First-principles data

1T-HfS2, (0001) biaxial strain, ε∥ = -3% by PBE+D3(BJ) => lattice constant a 3.497 Å, lattice constant c 5.808 Å [experimental value: unstrained HfS2 (1T, P-3m1): a = 3.63 Å]
SrCaSi (Pnma) by DFT (PBEsol) => lattice constant a 7.979 Å, lattice constant b 4.891 Å, lattice constant c 9.016 Å [experimental value: a = 8.108, b = 4.944, c = 9.17 Å (single crystal, single-crystal X-ray diffraction, on the paper's own axes)]
TaWO4 (Cmmm) by DFT (PBE) => lattice constant a 7.054 Å, lattice constant b 7.098 Å, lattice constant c 2.789 Å, density 10.20 g/cm³, mean distance to the nearest neighbour 2.011 Å, shortest distance between two atoms 1.989 Å
As (Cmce) by PBE+D3(BJ) => lattice constant a 3.735 Å, lattice constant b 10.82 Å, lattice constant c 4.304 Å [experimental value: a = 3.63, b = 10.96, c = 4.45 Å (diffraction, on the paper's own axes)]
InAlAsSb (Pmm2), Cd substituting for In, 1 in 8 by DFT (PBE) => lattice constant a 4.265 Å, lattice constant b 4.406 Å, lattice constant c 6.290 Å, mean distance from the doped site to its 4 nearest neighbours 2.747 Å, change in volume per atom -0.349 %
PbSi5C6 (Cm), Ge_Si (site 3 of 5), substitution level 1/10 by DFT (PBEsol) => lattice constant a 16.65 Å, lattice constant b 3.191 Å, lattice constant c 5.544 Å, mean distance from the doped site to its 4 nearest neighbours 2.005 Å, change in volume per atom 1.044 %
hexagonal MoP by DFT (PBEsol) => lattice constant a 3.208 Å, lattice constant c 3.171 Å, density 7.458 g/cm³, mean distance to the nearest neighbour 2.438 Å, shortest distance between two atoms 2.438 Å [experimental value: a = 3.23 Å (hP2), density 7.34 g/cm³]
rock-salt NaF (Fm-3m), Ag substituting for Na, 1 in 16 by DFT (PBEsol) => lattice constant a 4.668 Å, mean distance from the doped site to its 6 nearest neighbours 2.415 Å, change in volume per atom 1.454 %
Mg3B2O6 (Pnnm), Hg substituting for B, 25% Hg by DFT (PBEsol) => lattice constant a 4.663 Å, lattice constant b 5.672 Å, lattice constant c 8.591 Å, mean distance from the doped site to its 3 nearest neighbours 2.072 Å, change in volume per atom 10.31 %
KLaIrO4 (I4mm) by DFT (PBEsol) => lattice constant a 3.905 Å, lattice constant c 12.51 Å
CrSiTe3, Ag_Cr in a sheet, substitution level 1/6 by r2SCAN meta-GGA => lattice constant a 6.839 Å, height between the outermost atoms 3.598 Å, mean distance from the doped site to its 6 nearest neighbours 2.917 Å, change in area per atom 0.216 %
LiNbO3-type LiTaO3, Zr_Ta, substitution level 1/8 by DFT (PBEsol) => lattice constant a 5.159 Å, lattice constant c 13.87 Å, mean distance from the doped site to its 6 nearest neighbours 2.078 Å, change in volume per atom 1.209 %
Ta2CuAl (Pmmm) by DFT (PBEsol) => lattice constant a 2.810 Å, lattice constant b 3.968 Å, lattice constant c 5.525 Å, density 12.20 g/cm³, mean distance to the nearest neighbour 2.745 Å, shortest distance between two atoms 2.728 Å
GeSi2C2Sn (P3m1) by DFT (PBE) => lattice constant a 3.524 Å, lattice constant c 8.808 Å
InGaTe2 (R-3m), As substituting for Te, 7.14% As by r2SCAN meta-GGA => lattice constant a 4.278 Å, lattice constant c 20.65 Å, mean distance from the doped site to its 6 nearest neighbours 2.796 Å, change in volume per atom -1.780 %
Ta2VC3 (P-3m1) by DFT (PBE) => lattice constant a 3.114 Å, lattice constant c 7.528 Å, density 11.79 g/cm³, mean distance to the nearest neighbour 2.178 Å, shortest distance between two atoms 2.143 Å